Computed values

As measured, unstrained ZnO (P63mc) has a volume of 11.90 Å³/atom (293 K, diffraction). Within DFT (PBEsol), B1 ZnO (+1.5% uniaxial strain parallel to [001]) is found to have an atomic volume of 10 A^3/atom. Within HSE06 hybrid DFT, VW intermetallic (No. 164) (3/3 superlattice) is found to have a density of states within about 0.4 eV of the Fermi energy of 0.751 states/eV per atom. Within HSE06 hybrid DFT, ordered SnSe₀.₅S₀.₅ (No. 141) is found to have an atomic volume of 26 A^3/atom. Within DFT (PBEsol), AgCuZn₂ intermetallic (No. 139) is found to have an elastic Debye temperature θD of 257.9 K.